Simulation summary

Compound & Symmetry & Method & Result & observed \\
\hline
trigonal Tl6SnI10 & P-31c & HSE06 & computed band gap E_g 1.2 eV & - \\
Ba2(SeO3)(SeO4) & P21/m & r²SCANh & computed min. direct gap 5.52 eV; calculated density 4.93 g/cm^3; decomposition energy (negative if stable) 19 meV atom⁻¹ & - \\
orthorhombic KBaCu2S4 & Amm2 & r²SCAN & calculated density 3.60 g/cm^3; decomposition energy (negative if stable) 102 meV atom⁻¹; E_coh per atom 3.77 eV atom⁻¹; density of states at the Fermi level 0.35 per eV per atom & - \\
monoclinic ordered KGe0.5Si0.5 & C2/c & HSE06 & computed band gap E_g 1.7 eV & - \\
trigonal ZnHfN2 & P3m1 & r²SCAN & high-frequency dielectric constant ε_∞ (r2SCAN) 7.45 & - \\
monoclinic Eu3(BO3)2 & C2/m & r²SCAN+U, with Eu²⁺ and U = 5 eV & E_g (r2SCAN+U, 4f electrons included) 0.90 eV & - \\
monoclinic CsAuI2Cl & C2/m & PBE & total magnetic moment per atom 0.0 μB per atom & - \\
orthorhombic TlCrO3 & Pnma & r²SCAN+U & volume per atom 11 Å³/atom & - \\
Fe3O4 & Pm & r²SCAN+U & volume per atom 11 Å³/atom & Fe3O4 (Fd-3m): volume 10.53 Å³/atom (10 K, diffraction) \\
rhombohedral Na3Lu4AuO8 & R-3m & HSE06 & computed band gap E_g 3.7 eV & - \\
rhombohedral LaFe4Si3O12 & R-3 & r²SCAN+U & bulk modulus B 235 GPa & - \\
orthorhombic CsCuTe & Pnma & r²SCAN & volume per atom 42 Å³/atom & - \\
orthorhombic SrMgSi & Pnma & HSE06 & computed min. direct gap 0.38 eV & - \\
Li2O2 & P-6m2 & r²SCAN & total magnetic moment per atom 0.0 μB per atom & - \\
orthorhombic Rb2FeTiO4 & C2221 & r²SCAN+U & computed band gap E_g 2.1 eV & - \\
cubic SrAgH3 & Pm-3m & r²SCAN & volume per atom 12 Å³/atom & - \\
trigonal Hg2WS2 & P3m1 & r²SCAN+rVV10 & calculated density 10.14 g/cm^3; E_coh per atom 3.72 eV atom⁻¹ & - \\
orthorhombic CsMgFeTe3 & Cmcm & HSE06 & computed band gap E_g 1.5 eV & - \\
ZrTaSi & P4/nmm & PBE & volume per atom 18 Å³/atom & - \\
CuAlSnSe4 & I-4 & HSEsol & volume per atom 24 Å³/atom & - \\
monoclinic C3O3N3Cl3 & C2 & r²SCAN+D4 & volume per atom 16 Å³/atom & - \\
orthorhombic Na3AuO2 & Fmmm & r²SCAN & formation energy from the elements -1.2 eV atom⁻¹ & - \\
orthorhombic BiBeO2Cl & C2221 & r²SCAN+rVV10 & formation energy from the elements -1.9 eV atom⁻¹ & - \\
rhombohedral perovskite CsGeBr3 & - & AFQMC on cohesion (with the RPA's size correction) & cohesive energy from auxiliary-field quantum Monte Carlo 3.04 eV atom⁻¹; relative correlation contribution to the cohesive energy 39 % & - \\